{"formula": "In2CuGeO6", "sg": "Pbca", "xc": "r2SCAN", "energy of formation [eV per atom]": -1.61}
{"formula": "Al3B2", "sg": "P-3m1", "xc": "r2SCAN", "energy of formation [eV per atom]": -0.01}
{"formula": "HfCrBaO6", "sg": "P21/m", "xc": "r2SCAN", "energy of formation [eV per atom]": -2.79}
{"formula": "Ga5C4", "sg": "P2/m", "xc": "r2SCAN", "energy of formation [eV per atom]": 0.08}
{"formula": "CoTaAs2", "sg": "Pnma", "xc": "PBEsol", "energy of formation [eV per atom]": -0.28}
{"formula": "HfInPSe6", "sg": "P21/m", "case": "ISPIN = 1", "xc": "r2SCAN+rVV10", "energy of formation [eV per atom]": -0.72}
{"formula": "V4Ga2S7", "sg": "C2/m", "xc": "r2SCAN", "energy of formation [eV per atom]": -1.12}
{"formula": "Al2Mg2C2S", "sg": "R-3m", "xc": "r2SCAN+rVV10", "energy of formation [eV per atom]": -0.59}
{"formula": "BiP2O6F", "sg": "P21/c", "xc": "r2SCAN+rVV10", "energy of formation [eV per atom]": -2.17}
{"formula": "GeV2O5", "sg": "C2/c", "xc": "r2SCAN", "energy of formation [eV per atom]": -2.32}
{"formula": "aluminium monofluoride", "sg": "R-3", "xc": "r2SCAN", "energy of formation [eV per atom]": -2.51}
{"formula": "In3La2N5", "sg": "Cmc21", "xc": "r2SCAN", "energy of formation [eV per atom]": -0.65}
{"formula": "SrY6HfN8", "sg": "Fm-3m", "xc": "r2SCAN", "energy of formation [eV per atom]": -1.86}
{"formula": "Rh3Co2Ge3", "sg": "Pbam", "xc": "r2SCAN", "energy of formation [eV per atom]": -0.26}
{"formula": "PdC", "sg": "P-1", "xc": "r2SCAN+rVV10", "energy of formation [eV per atom]": 0.07}
{"formula": "molybdenum sulfide selenide", "sg": "P-3m1", "xc": "r2SCAN+rVV10", "energy of formation [eV per atom]": -0.86}
{"formula": "AlYAs2", "sg": "I41/amd", "xc": "r2SCAN+rVV10", "energy of formation [eV per atom]": -0.91}
{"formula": "Fe2Zn3Ba4Si3O16", "sg": "P1", "xc": "r2SCAN", "energy of formation [eV per atom]": -2.62}
{"formula": "W5Si", "sg": "P4/nmm", "xc": "r2SCAN", "energy of formation [eV per atom]": -0.08}
{"formula": "Co3AsP", "sg": "Pnma", "xc": "r2SCAN+rVV10", "energy of formation [eV per atom]": -0.18}
{"formula": "CsCl-type ruthenium aluminide", "expt.": "formation enthalpy -109 kJ/mol (calorimetry)", "xc": "r2SCAN", "energy of formation [eV per atom]": -0.71}
{"formula": "alpha-aluminum oxide", "sg": "R-3c", "expt.": "formation enthalpy -1675.7 kJ/mol (corundum, 298 K, calorimetry)", "xc": "r2SCAN", "energy of formation [eV per atom]": -3.31}
{"formula": "VPd2LaO6", "sg": "P-1", "xc": "r2SCAN", "energy of formation [eV per atom]": -2.13}
{"formula": "Mo3Ni2N6", "sg": "P63/mcm", "xc": "r2SCAN", "energy of formation [eV per atom]": -0.27}
{"formula": "IrFe2MnO6", "sg": "Pna21", "xc": "r2SCAN+U", "energy of formation [eV per atom]": -1.48}
{"formula": "ZnFeO(PO4)", "sg": "C2/c", "xc": "r2SCAN+U", "energy of formation [eV per atom]": -2.08}
{"formula": "RhYSe3", "sg": "C2/m", "case": "ISPIN = 1", "xc": "r2SCAN+rVV10", "energy of formation [eV per atom]": -1.20}
{"formula": "Sn2CrO6", "sg": "P21/c", "xc": "r2SCAN+U+rVV10", "energy of formation [eV per atom]": -1.97}
{"formula": "FeV", "sg": "Fd-3m", "xc": "OFR2", "energy of formation [eV per atom]": -0.13}
{"formula": "In2WO5(O2)", "sg": "P4/nmm", "xc": "r2SCAN+rVV10", "energy of formation [eV per atom]": -1.56}
{"formula": "MoNi2O6", "sg": "P-3", "xc": "r2SCAN+U", "energy of formation [eV per atom]": -1.39}
{"formula": "MgMn2Rh2P4", "sg": "P21/m", "xc": "r2SCAN+rVV10", "energy of formation [eV per atom]": -0.62}